At the r²SCAN+U level, MnCl3 (Fddd, #70) shows a net magnetic moment μ of 0.00 μB/atom. According to r²SCAN+U, Li2VO2F (C2/m) has an average volume per atom of 8.7 Å³/atom. According to r²SCAN+rVV10, RbLuS2 (P63/mmc, #194) has a formation energy per atom of -2.09 eV/atom. According to PBEsol+DMFT at 600 K with no U on the anions and a fixed double counting, Cs2Co2O5 (R-3m, #166) (double counting: fixed, kelvin: 600) has a magnetic-ion character at the poorer band edge in DMFT, set to 0 if gapless or if a wide band determines the gap of 0.0 %. At the r2SCAN meta-GGA level, RbLiOs2O6 (P-31m, #162) shows an average volume per atom of 15.6 Å³/atom. According to r2SCAN meta-GGA, Rb2GaAlF6 (Fm-3m, #225) has a net magnetic moment μ of 0.00 μB/atom. According to r2SCAN meta-GGA, HfTiNi2 (Fm-3m, #225) has a theoretical energy gap of 0.00 eV. At the r2SCAN meta-GGA level, Na2FeIO6 (P21/c, #14) shows a largest atomic magnetic moment of 3.88 Bohr magnetons, a μ_0M_s of 0.00 T and a min(E_non-FM) − EFM of -61 meV per magnetic atom. According to r2SCAN meta-GGA, Ni2Cu3Al6 (Immm, #71) has a ρ of 5.39 g/cc, an E_coh of 4.25 eV/atom and a N(EF) of 0.233 per eV per atom. According to GGA-PBE, K2NaAlP2 (Ibam, #72) has a net magnetic moment μ of 0.00 μB/atom. At the r2SCAN meta-GGA level, La3Ni2Pd2Zn4 (Immm, #71) (nonmagnetic calculation) shows a B0 of 80 GPa. At the r2SCAN meta-GGA level, AlF2 (Amm2, #38) (nonmagnetic calculation) shows a formation energy per atom of -3.08 eV/atom. According to r2SCAN meta-GGA, Y2MgCu2 (P4/mbm, #127) has a net magnetic moment μ of 0.00 μB/atom. According to r2SCAN meta-GGA, V6IrPt (Pm-3, #200) has a G of 120 GPa and a Young's modulus (Y) of 310 GPa. According to GGA-PBE, TaPtSi (P4/nmm, #129) has a formation energy per atom of -0.54 eV/atom. At the r2SCAN meta-GGA level, Mn3Ir4 (Cmcm) shows an average volume per atom of 13.7 Å³/atom. According to r²SCAN+U, BaCrF4 (C2/m) has a formation energy per atom of -3.36 eV/atom. According to r2SCAN meta-GGA, Li2MnClF4 (C2/m, #12) has a net magnetic moment μ of 0.00 μB/atom. According to HSE06 hybrid DFT, Sc2ZrS5 (C2/m, #12) has a theoretical energy gap of 1.88 eV. According to GGA-PBE, NaBF4 (P3121, #152) has a B0 of 12 GPa. According to r²SCAN+U, SrCoGe2O6 (R3, #146) has a ρ of 5.74 g/cc. When K2ZnTe2 (Ibam) is measured, the band gap is 3.0 eV (powder, optical). At the GW (G0W0 from HSE06) level, K2ZnTe2 (I4/mmm, #139) (start: HSE06) shows a theoretical energy gap of 3.69 eV. At the r²SCAN+rVV10 level, FeV2Se4 (I41md, #109) shows a min(E_non-FM) − EFM of -82 meV per magnetic atom. At the r2SCAN meta-GGA level, Mn2NiCu (Fm-3m) shows a net magnetic moment μ of 2.16 μB/atom.